LDA predicts that ZrTe2 (zirconium ditelluride) in P-3m1 has a volume per atom of 28.2 Å³ per atom.

PET-OMat-S (machine-learned potential) predicts that CdCuB4H16 in Cmm2 has a lowest q = 0 optical phonon frequency ν_opt (minus sign if imaginary) of -242.6 cm-1.

r2SCAN predicts that Na2SnAs2 in Ibam (remark: doubtful) has an orientationally averaged effective hole mass (harmonic average) of 0.504 mₑ.

PET-OMat-S+D3(BJ) (machine-learned potential) predicts that 3R-molybdenum disulfide (+1% uniaxial strain parallel to [0001]) has a volume per atom of 17.6 Å³ per atom. Experimentally, unstrained MoS2 (R3m) has a volume of 17.73 Å³/atom (diffraction).

PBEsol gives IrPt2PdSi4 in Pm a cell parameter a of 5.485 Å, a b lattice parameter of 3.551 Å, a cell length c of 5.984 Å, a calculated density of 11.41 g/cm³, an average nearest-neighbor distance ⟨dNN⟩ of 2.408 Å and an angle β between the conventional lattice vectors a and c of 90.20 °.

PET-OMat-S (machine-learned potential) predicts that NbSi2C3 in I-4m2 has a Hill-averaged shear modulus GH of 63.26 GPa, an aggregate Young's modulus Y (VRH) of 170.9 GPa, a c11 of 355.6 GPa, a c12 of 63.61 GPa, a c13 of 139.6 GPa and a c33 of 326.4 GPa.

HSE06@PBE gives GeSi7C8 in P3m1 (+1.5% uniaxial strain along [0001], other dimensions held) a computed band gap of 2.83 eV.

r2SCAN gives Ta3VS10 in Amm2 a computed minimum direct energy gap of 0.628 eV.

PET-OMat-S (machine-learned potential) predicts that LiZnPS4 (lithium zinc thiophosphate) in I-4 (under an applied pressure of 1 GPa) has a lowest q = 0 optical phonon frequency ν_opt (minus sign if imaginary) of 85.87 cm-1.

LDA gives an ultrathin sheet of Sc2Ge2Se5 (+2% in-plane biaxial strain) an energy difference ΔE with respect to the unstrained lattice of 5.823 meV per atom and an average in-plane stress σ2D (+ tensile, − compressive) of 3.401 N/m.

revPBE gives ZrRuNiSi2 in I-4m2 an electronic density of states near the Fermi level (within about 0.2 eV) of 0.493 states/eV per atom.

PET-OMAD-S+D3(BJ) (machine-learned potential) gives ZrSi5C6 in P31m a lowest q = 0 optical phonon frequency ν_opt (minus sign if imaginary) of 181.6 cm-1.